DFT results

Measurements on Zr2Al3 (Fdd2) find a formation enthalpy of -270 kJ/mol (Knudsen effusion). vdW-DF3-opt1 predicts that Zr2Al3 (space group Cmcm) (remark: doubtful: it includes the strain energy of another functional's geometry) has an E_form of -0.48 eV per atom.
SevenNet-0 (machine-learned potential) gives NaAlSiSe4 (space group I-4) an E_form of -0.79 eV per atom.
DFT-PBEsol predicts that ZnNiN (space group P4/mmm) has an E_form of 0.16 eV per atom.
DFT-r2SCAN gives Ni2CoAl3 (space group P3m1) an E_form of -0.19 eV per atom.
DFT-r2SCAN gives V3Pd (space group Pm-3m) an E_form of 0.02 eV per atom.
DFT-r2SCAN predicts that Sr2UP2O10 (space group C2/m) has an E_form of -3.07 eV per atom.
DFT-PBEsol predicts that Ta5MoSi4 (space group P4/m) has an E_form of -0.57 eV per atom.
BEEF-vdW gives Y2PN2 (space group I4/mmm) an E_form of -0.66 eV per atom.
DFT-HSE06 predicts that CdBe2HgS4 (space group I-42m) has an E_form of -0.73 eV per atom.
DFT-r2SCAN gives AgCu2AsTe4 (space group I-42m) an E_form of -0.06 eV per atom.
MACE-MPA-0 (machine-learned potential) gives IrPdGe2Si2 (space group R-3m) an E_form of -0.23 eV per atom.
PET-OMat-S (machine-learned potential) predicts that Sn5C4Si3 (space group P3m1) has an E_form of 0.49 eV per atom.